Computed values

According to MACE-MPA-0 (machine-learned potential), ordered Hf0.5Zr1.5VN3 in P-3m1, #164 (remark: without LO-TO splitting) has a highest Γ-point phonon frequency of 421 1/cm. At the PBEsol level, ZrCu2CaS4 in Pc, #7 shows a volume of 17.2 Å³ per atom. According to PBE+U, double perovskite Ca2FeOsO6 in P21/c has a maximum local spin moment of 4.210 μ_B. At the r²SCAN level, Al2YLuO6 in Pmma, #51 (Pmma configuration, 67% heteroatomic pairs) shows a hole eff. mass (directional harmonic avg.) of 1.059 m0, a highest zone-center phonon frequency of the computed cell of 776.4 1/cm and a configurational energy (Imm2 ordering taken as zero) of 1.258 meV atom⁻¹. At the PBEsol level, cubic TiPbO3 (Pm-3m starting model) shows a calculated minimum direct energy gap of 1.605 eV. According to LDA, Ga2NP in P3m1, #156 has a formation energy of -0.41 eV/atom. According to MS2, YLaMgO4 in I4mm, #107 has a calculated minimum direct energy gap of 3.082 eV. At the PBEsol level, NiHfGe2Si2 in F222, #22 shows an electronic density of states near the Fermi level (within about 0.2 eV) of 0.559 states/eV per atom. At the SevenNet-l3i5 (machine-learned potential) level, Rh3Ge2Se2 in R-3m, #166 shows a min. optical phonon freq. at Γ (imag. as negative) of -106.0 1/cm. At the AM05 level, Ag5Ca in P6/mmm, #191 shows a density of states at the Fermi level of 0.392 states/eV per atom. At the PW91 level, Li6NBr3 in I4/m (-1.5% uniaxial strain along [100]) shows a calculated minimum direct energy gap of 2.350 eV. According to SevenNet-l3i5 (machine-learned potential), HfSi3O8 in R3m, #160 has a volume of 20.0 Å³ per atom. At the r²SCAN level, AlFeMg3O6 in R3m, #160 shows a calculated gap between occupied and unoccupied bands at the sampled k-points (may overestimate the band gap, reported as 0 below 0.1 eV) of 1.32 eV. According to PBE, Zn2Cu5Mn4Sr in P4/mbm, #127 has a formation energy of 0.15 eV/atom. At the PBEsol level, cubic perovskite NbSrO3 in Pm-3m, #221 (uniaxial strain ε = +2.4% along [111]) (remark: doubtful) shows an electronic density of states near the Fermi level (within about 0.2 eV) of 0.238 states/eV per atom. At the PBEsol level, Zr2SSe2Te in P3m1 (+2% uniaxial strain along [1-100]) shows an electronic density of states near the Fermi level (within about 0.4 eV) of 0.457 states/eV per atom. According to PBE, Al2LaP in P6222, #180 has a formation energy of -0.44 eV/atom. At the PBEsol level, Ga2ScB3N6 in Cm, #8 shows a volume of 8.9 Å³ per atom. At the PBEsol level, ordered Sn0.25Si0.75C in Pm, #6 shows an average distance from the Sn site to its 2 nearest neighbors of 2.403 Å. When unstrained AuBr (I41/amd) is measured, a = 6.94, c = 9.252 Å (diffraction). According to PBE+D3(BJ), I-AuBr ((001) plane strained biaxially by +1.5%) (remark: doubtful) has a unit-cell parameter c of 9.041 Å, a mean nearest-neighbour (NN) spacing of 2.452 Å, a shortest Au–neighbor distance in the first coordination shell of 2.452 Å and a longest Au bond length in the first coordination shell of 2.452 Å. According to HSE06@PBE, ordered Mg0.5Cd0.5SnO3 in R3, #146 (10 GPa) has a calculated bandgap energy of 3.65 eV. According to PBE, Si4Ge5C in R3m, #160 has an electronic density of states near the Fermi level (within about 0.2 eV) of 0.054 states/eV per atom. According to LDA, AlScLu2O6 in P-6m2, #187 has a volume of 11.7 Å³ per atom. At the PBEsol level, PbGe in I-4m2 (on the lattice of SnGe) shows a mean nearest-neighbour (NN) spacing of 2.823 Å and an average distance from the Pb site to its 6 nearest neighbors of 2.903 Å.